Computed values

Calculations on a 2D sheet of monoclinic Br1 Cl2 Tl1 in No. 8 (2-layer-thick film) with DFT-LDA (remark: doubtful) yield an E$_{vac}$ − E$_{VBM}$ of 7.42 eV.
With DFT (PBEsol), we obtain for a 2D sheet of Hf3 Pt1 S8 an E$_{vac}$ − E$_{VBM}$ of 6.10 eV.
Calculations on tetragonal Cl4 Pa1 (001) in No. 141 (slab thickness = 7.5 Å) with r2SCAN meta-GGA yield an E$_{vac}$ − E$_{VBM}$ of 5.14 eV.
With BLYP, we obtain for a 2D sheet of Al1 In1 Se3 (remark: doubtful) an E$_{vac}$ − E$_{VBM}$ of 5.96 eV.
With r2SCAN meta-GGA, we obtain for monoclinic S5 Sc4 Se1 (010) in No. 12 (slab thickness = 5.5 Å) an E$_{vac}$ − E$_{VBM}$ of 5.37 eV.
With r2SCAN meta-GGA, we obtain for rhombohedral Co1 La2 O6 Rh1 (11$\bar{2}$0) in No. 148 (slab thickness = 11.2 Å) an E$_{vac}$ − E$_{VBM}$ of 5.09 eV.
With DFT (PBEsol), we obtain for tetragonal Hg3 Se1 Te2 (100) in No. 119 (slab thickness = 4.5 Å) an E$_{vac}$ − E$_{VBM}$ of 5.05 eV.
With DFT-LDA, we obtain for anti-CdCl2-type Cs$_{2}$O (11$\bar{2}$0) (slab thickness = 8.3 Å) an E$_{vac}$ − E$_{VBM}$ of 2.41 eV.
Calculations on a 2D sheet of orthorhombic S1 Te1 W1 in No. 44 (2-layer-thick film) with optB88-vdW yield an E$_{vac}$ − E$_{VBM}$ of 4.82 eV.
Calculations on monoclinic As2 Cs2 In2 O1 (010) in No. 12 (slab thickness = 4.3 Å) with HSE06 hybrid DFT yield an E$_{vac}$ − E$_{VBM}$ of 2.89 eV.
Calculations on a 2D sheet of monoclinic O3 Te1 in No. 12 (3-layer-thick film) with rVV10 yield an E$_{vac}$ − E$_{VBM}$ of 9.19 eV.
With r2SCAN meta-GGA, we obtain for cubic K2 P1 Rb1 (110) in No. 225 (slab thickness = 8.4 Å) an E$_{vac}$ − E$_{VBM}$ of 2.55 eV.
Calculations on the (100) surface of CsTl2NbTe4 in I-42m (16.4 Å film) with HISS yield an E$_{vac}$ − E$_{VBM}$ of 5.81 eV.
With HISS, we obtain for rhombohedral O3 Sr1 Ti1 (11$\bar{2}$0) in No. 148 (slab thickness = 8.0 Å) an E$_{vac}$ − E$_{VBM}$ of 7.37 eV. As measured, O3 Sr1 Ti1 (cubic perovskite, Pm-3m) has an ionisation energy of 7.5 eV ((001) face, photoelectron spectroscopy).
With DFT (PBEsol), we obtain for monoclinic O2 Pb1 (001) in No. 12 (slab thickness = 8.4 Å) an E$_{vac}$ − E$_{VBM}$ of 7.49 eV.
With HSE06 hybrid DFT, we obtain for a 2D sheet of Cl7 Nb3 Te1 (remark: doubtful) an E$_{vac}$ − E$_{VBM}$ of 6.06 eV.